## GaSn3 (space group Fm-3m)
DFT-LDA results
density of states N(E) averaged over approximately EF ± 0.2 eV: 0.628 states/eV per atom

## ZnCd (space group Pm-3m), at 1 GPa
PW91 results
density of states N(E) averaged over approximately EF ± 0.2 eV: 0.382 states/eV per atom
⟨vF⟩: 14.40 10⁵ m/s

## TaNbS5 (space group Pm)
DFT (PBE) results
density of states N(E) averaged over approximately EF ± 0.2 eV: 0.567 states/eV per atom

## FeS (space group P4/nmm)
rev-vdW-DF2 results
density of states N(E) averaged over approximately EF ± 0.2 eV: 0.527 states/eV per atom
⟨vF⟩: 3.086 10⁵ m/s

## Mn3PtAu2Sb3 (space group P3m1)
DFT (PBEsol) results
density of states N(E) averaged over approximately EF ± 0.2 eV: 0.313 states/eV per atom
near-EF spin polarization: 1.46 %
largest atomic spin magnetic moment: 4.095 μ_B

## TiNbRu4 (space group F-43m)
vdW-DF-cx results
density of states N(E) averaged over approximately EF ± 0.2 eV: 1.140 states/eV per atom

## Fe3PtNi2 (space group C2/m)
WC results
density of states N(E) averaged over approximately EF ± 0.2 eV: 0.620 states/eV per atom
near-EF spin polarization: -45.24 %
largest atomic spin magnetic moment: 2.752 μ_B

## rutile RuO2, at 3 GPa
DFT (PBE) results
density of states N(E) averaged over approximately EF ± 0.2 eV: 0.584 states/eV per atom
Drude plasma energy ħω_p averaged over directions: 3.517 eV
intraband plasma energy for polarisation parallel to the basal plane: 3.513 eV
Drude plasma energy ħω_p along the c axis: 3.523 eV
directionally averaged resistivity–mean free path product: 12.09 10⁻¹⁶ Ω m²
basal-plane ρλ: 12.37 10⁻¹⁶ Ω m²
expt.: RuO2 (P42/mnm): plasma energy 3.16 eV (in the basal plane, for light polarised along a, at 10 K and at room temperature, from optical reflectivity, on a single crystal); RuO2 (P42/mnm) at ambient pressure: plasma energy 5.22 eV (Drude term of Drude-Lorentz fit, bulk)

## MoP2 (space group C2/m), -1% uniaxial strain along [010]
DFT-LDA results
density of states N(E) averaged over approximately EF ± 0.2 eV: 0.210 states/eV per atom
strain energy per atom: 1.427 meV/atom
uniaxial stress (+ tensile, − compressive): -3.252 GPa

## PdIn2 (space group R3m)
rSCAN results
density of states N(E) averaged over approximately EF ± 0.2 eV: 0.396 states/eV per atom
⟨vF⟩: 8.054 10⁵ m/s

## WReS2Te2 (space group P-6m2)
r2SCAN+rVV10 results
density of states N(E) averaged over approximately EF ± 0.2 eV: 0.402 states/eV per atom

## LaNi2As2 (space group P4/nmm), -3.6% (001) biaxial strain
r2SCAN meta-GGA results
density of states N(E) averaged over approximately EF ± 0.2 eV: 0.486 states/eV per atom

## TiTaSi2 (space group R-3m)
DFT (PBE) results
density of states N(E) averaged over approximately EF ± 0.2 eV: 0.615 states/eV per atom
⟨vF⟩: 4.012 10⁵ m/s
VRH shear modulus G: 46.92 GPa
Hill Young's modulus EH: 126.1 GPa
stiffness matrix element C11: 199.6 GPa
stiffness matrix element C12: 83.69 GPa

## Nb2CO2, two-dimensional (2D) nanosheet, +2% in-plane biaxial strain
DFT (PBE) results
density of states N(E) averaged over approximately EF ± 0.2 eV: 0.205 states/eV per atom
strain energy per atom: 15.19 meV/atom
average in-plane stress (tensile positive): 6.900 N/m

## Au (space group Fm-3m)
WC results
density of states N(E) averaged over approximately EF ± 0.2 eV: 0.284 states/eV per atom
⟨vF⟩: 13.35 10⁵ m/s

## rock-salt VN (space group Fm-3m)
r2SCAN meta-GGA results
density of states N(E) averaged over approximately EF ± 0.2 eV: 0.806 states/eV per atom
⟨vF⟩: 4.421 10⁵ m/s
VRH shear modulus G: 175.1 GPa
Hill Young's modulus EH: 447.6 GPa
stiffness matrix element C11: 658.7 GPa
stiffness matrix element C12: 175.4 GPa
expt.: shear modulus 142 GPa (NaCl type), Young's modulus 380 GPa (cubic, 298 K); VN (Fm-3m): C11 533 GPa (film, line-focus acoustic microscopy), C12 135 GPa (film, line-focus acoustic microscopy)